Calculated properties

## perovskite-phase CaTiO3 with 2 yttrium substituted for titanium and 1 oxygen vacancy for every 8 formula units, most stable configuration found, fully relaxed, P1 symmetry, pseudocubic a ≤ b ≤ c
r²SCAN+rVV10 results
remark: not checked against measurements
a: 3.861 Å
b: 3.878 Å
unit-cell edge length c: 4.009 Å
volume per f.u.: 60.02 Å³
mean octahedron–anion–octahedron bond angle: 147.4 deg
largest deviation of α, β or γ from 90°: 0.5 deg

## BaMg2Sn2 (space group P4/nmm)
r2SCAN results
a: 4.922 Å
cell parameter along the c axis: 24.282 Å

## perovskite GdScO3, stress-free, space group Pnma, pseudocubic axes a ≤ b ≤ c
PBEsol results
a: 3.940 Å
b: 3.940 Å
unit-cell edge length c: 3.942 Å
volume per f.u.: 61.12 Å³

## wz-ZnO with Hf and compensating vacancies on 4.17% and 4.17% of the cation lattice sites, respectively, stress-free, Zn44Hf2O48 SQS supercell, one configuration
PBEsol results
remark: not checked against measurements
lattice constant a: 3.249 Å
cell parameter c: 5.160 Å

## wurtzite Al0.75Sc0.25N with substitutional Si (4.17% of cations) and substitutional C (4.17% of anions), stress-free, Al34Sc12Si2C2N46 SQS supercell, one configuration
PBEsol results
remark: not checked against measurements
lattice constant a: 3.228 Å
cell parameter c: 4.979 Å

## Li2PtGa (space group F-43m)
RPBE results
a: 6.132 Å
measured: a = 6.069 Å (diffraction)

## BaSnO3 in its perovskite form, (001) film at +2% biaxial strain, space group Fmmm, pseudocubic axes a ≤ b
LDA results
remark: not checked against measurements; its symmetry isn't settled
a: 4.167 Å
b: 4.167 Å
unit-cell edge length c: 4.033 Å
volume per f.u.: 70.02 Å³
mean octahedron–anion–octahedron bond angle: 173.7 deg

## polar orthorhombic (Pca21) HfO2, (111) film, εxx = εyy = +2%
LDA results
remark: not checked against measurements
lattice constant a: 5.229 Å
lattice parameter b: 5.018 Å
cell parameter c: 5.029 Å